1. GeSi₂N₄ (P2₁/m), (010)-plane biaxial strain: +1%: PET-OMat-S (machine-learned potential) volume per atom 11.5 Å3/atom
2. SnGe₃O₈ (C2/m), (001)-plane biaxial strain: -0.5%: SevenNet-0 (machine-learned potential) volume per atom 10.4 Å3/atom
3. W₃ReS₈ (tungsten rhenium sulfide) (Pmm2), -1.2% uniaxial strain parallel to [001]: PBE+D3(BJ) volume per atom 17.2 Å3/atom
4. LiSbTe2 (R-3m), -3% biaxial strain in the (0001) plane: PBE volume per atom 27.7 Å3/atom
5. NbW₂MoS₈ (niobium tungsten molybdenum sulfide) (Pmm2): GFN1-xTB (tight binding) volume per atom 17.0 Å3/atom
6. MoRu (P-6m2): PBEsol volume per atom 14.3 Å3/atom
7. AlYO₃ (aluminum yttrium oxide) (P3m1): BLYP (remark: doubtful: it relaxed to a cell whose proportions differ from the given one's by over 8%) volume per atom 13.6 Å3/atom [measured: AlYO3 (P63/mmc): volume = 12.34 Å³/atom (diffraction)]
8. TiVW2N2 (C2221), -3% biaxial strain in the (001) plane: LDA volume per atom 10.7 Å3/atom
9. Cu₂InAlO₄ (copper indium aluminum oxide) (R-3m), +2% uniaxial strain parallel to [0001]: PBEsol volume per atom 11.8 Å3/atom
10. VTiSi4 (Amm2): PET-OMat-S (machine-learned potential) volume per atom 13.7 Å3/atom
11. SnGe₁₃ (tin germanide) (Cm), (010)-plane biaxial strain: -1%: SevenNet-l3i5 (machine-learned potential) volume per atom 24.2 Å3/atom
12. ZnTe (zinc telluride) (P6₃mc): PBE volume per atom 29.5 Å3/atom [measured: ZnTe (F-43m): volume = 28.22 Å³/atom (diffraction)]